1. ordered Al0.5Ga1.5NSb (P3m1): hybrid DFT (HSE06) calculated electronic band gap 0.00 eV
2. ordered In0.5Ga0.5P0.5Sb0.5 (P3m1): hybrid DFT (HSE06) calculated electronic band gap 0.58 eV
3. elpasolite Cs2LiLaCl6: GW (G0W0 from HSE06) calculated electronic band gap 8.14 eV
4. antiperovskite Mn4N (Pm-3m), under uniaxial strain of +1% in the [001] direction: hybrid DFT (HSE06) calculated electronic band gap 0.00 eV
5. Rh3Si2 (C2/m): r2SCAN+SOC calculated electronic band gap 0.00 eV
6. Zn3Pb3Se5Te (P3m1): r2SCAN0 calculated electronic band gap 1.75 eV
7. ordered Sc0.5In0.25Al0.25N (Cmmm): hybrid DFT (HSE06) calculated electronic band gap 2.07 eV
8. TiTaZn4 (P4/mmm), fixed TiVZn4 cell: hybrid DFT (HSE06) calculated electronic band gap 0.00 eV
9. Cu2PdZn4 (I4/mmm): BEEF-vdW calculated electronic band gap 0.00 eV
10. RbKPtC2 (P3m1): r2SCANh calculated electronic band gap 1.69 eV
11. HfCuAl (Immm), fixed HfCuZn cell: hybrid DFT (HSE06) calculated electronic band gap 0.00 eV
12. In2SnS (I-42d), fixed In2SnSe cell: hybrid DFT (HSE06) calculated electronic band gap 0.00 eV
13. LuIn2Ga2N5 (Imm2): B1WC calculated electronic band gap 1.53 eV
14. Cs2VF4 (I4/mmm): hybrid DFT (HSE06) calculated electronic band gap 3.55 eV
15. ordered AlP0.6As0.4 (R3m), +2.4% biaxial strain parallel to (0001): SCAN0 calculated electronic band gap 2.90 eV
16. MgHe2TiF6 (Fm-3m): DFT (LDA) calculated electronic band gap 4.79 eV
17. Sr3Bi2Se6 (R-3m), under uniaxial strain of -1% in the [1-100] direction: HISS calculated electronic band gap 1.49 eV
18. MoP (P-6m2), +2.4% shear strain between [11-20] and [0001]: PBEsol+DMFT calculated electronic band gap 0.00 eV; vs observed: unstrained MoP (P-6m2): band gap = 0 eV (a metal, no gap)
19. ordered Zr2Se0.25S0.75 (Imm2): DFT (r2SCAN) calculated electronic band gap 0.00 eV
20. TeI3 (Cm): optB88-vdW calculated electronic band gap 0.77 eV
21. ordered Sr0.8Ba0.2O (I4/mmm): WC calculated electronic band gap 2.14 eV
22. powellite (CaMoO4): GW (G0W0 from r2SCAN) calculated electronic band gap 5.49 eV; vs observed: band gap = 4.76 eV (single crystal, optical absorption edge)
23. Co3Al2Ge2 (Immm), fixed Co3Ga2Ge2 cell: hybrid DFT (HSE06) calculated electronic band gap 0.00 eV
24. MnFePt (Imm2): PBEsol+DMFT (remark: not the ground state) calculated electronic band gap 0.00 eV